| crystal | symmetry | system | functional | remark | result | lab value |
|---|---|---|---|---|---|---|
| α-molybdenum digermanide | - | - | r²SCAN | - | density of states within about 0.4 eV of the Fermi level 0.126 states/eV per atom | - |
| intermetallic TaNbFe4Al2(11-20) slab | R-3m | 10.4 Å slab | GGA-PBEsol | doubtful | calculated band gap 0.0 eV | - |
| GeSi5N8 | Pm | gallium dopant on a silicon site (site 4 of 5), 1/10 substitution | HSE | doubtful: the moment doesn't fit the electron count, so bands are partly filled on this k-mesh | calculated widest gap near the Fermi level 4.864 eV; calculated gap between filled and empty levels 0.000 eV; net spin moment of the cell 0.500 μB; largest spin moment on one atom 0.265 μB | - |
| MgLiP | P-62m | (10-10) surface, 5.7 Å film | GGA-PBEsol | doubtful: it includes the strain energy of another functional's geometry | surface energy 1.1 J/m2 | - |
| GeHf2N4 | P21/m | - | HSE | - | calculated band gap 2.7 eV | - |
| Zn2Cd2TeSe2S | P2 | - | Stillinger-Weber (force field) | - | volume 26 Å³/atom | - |
| MoSTe | P63mc | two-dimensional crystal, thickness of 5 layers | HSE | - | calculated band gap 0.0 eV | - |
| wurtzite gallium monophosphide(11-20) slab | P63mc | 15.3 Å slab | RPBE+D3 | - | ionization potential 5.2 eV | GaP (F-43m): ionisation energy = 5.83 eV (photothreshold) |
| CuPt-ordered Ga2AsSb | R3m | - | PET-MAD-S 1.6 (machine-learned potential) | - | volume 26 Å³/atom | - |
| caesium magnesium chloride | P63/mmc | bromine dopant on a chlorine site, 1/18 substitution | r²SCAN | - | calculated widest gap near the Fermi level 5.934 eV; calculated gap between filled and empty levels 5.934 eV | undoped CsMgCl3 (P63/mmc): band gap = 8.5 eV |
| RbTlTe (rubidium thallium telluride) | Pnma | - | GGA-PBEsol | - | calculated smallest direct gap 1.399 eV | - |
| Zn2SSe | R3m | neutral Zn vacancy (next to 3 S and 1 Se), 28-atom cell, from the pure elements | DFT-LDA | doubtful: it includes the strain energy of another functional's geometry | formation energy 3.8 eV | - |
| LiScTe2 | R3m | - | PET-OMat-S+D3(BJ) (machine-learned potential) | - | volume 32 Å³/atom | - |
| InAlO3 (indium aluminum oxide) | R3m | - | WC | - | electron effective mass 0.27 m_e | - |
| ZrTiSe4 (zirconium titanium selenide) | - | niobium dopant on a titanium site in a sheet, Nb doping level: 25% | GGA-PBE | - | work function 5.2 eV | - |
| WMoSi4 (tungsten molybdenum silicide) | C2/m | - | MACE-MPA-0 (machine-learned potential) | without LO-TO splitting | highest zone-center phonon 396 cm-1 | - |
| Al4As3Sb | R3m | (11-20) surface, 4.1 Å film | PET-MAD-S 1.6+D3(BJ) (machine-learned potential) | - | surface energy 0.7 J/m2 | - |
| Bi4Sb2Te9 | - | neutral Bi-on-Te antisite (next to 3 Bi) in a sheet, 30-atom cell, from the pure elements | PET-MAD-S 1.6 (machine-learned potential) | - | formation energy 0.8 eV | - |
| Hf2Ti2NbN5 (hafnium titanium niobium nitride) | Imm2 | (010) surface plane, 6.6 Å slab | GGA-PBEsol | - | density of states within about 0.2 eV of the Fermi level 0.433 states/eV per atom | - |
| VSnS2Se2 | Pm | sheet, 2 layers | PBE+D3(BJ) | - | density of states within about 0.2 eV of the Fermi level 0.456 states/eV per atom | - |
| NaBiF4 | R-3m | (11-20) surface, 6.0 Å film | GGA-PBE | doubtful: it includes the strain energy of another functional's geometry | surface energy 0.3 J/m2 | - |
| NbWMoS6 | Cm | - | r²SCAN+rVV10 | - | formation energy -1.1 eV/atom | - |
| Si3N4 | - | (0001) film, about 7 Å thick | DFT-LDA | - | lattice constant a 7.590 Å; mean distance to the nearest neighbour 1.673 Å; height between the outermost atoms 6.354 Å | - |
| SiGe2N4(010) slab | P21/m | 6.0 Å slab | GGA-PBEsol | - | ionization potential 6.2 eV | - |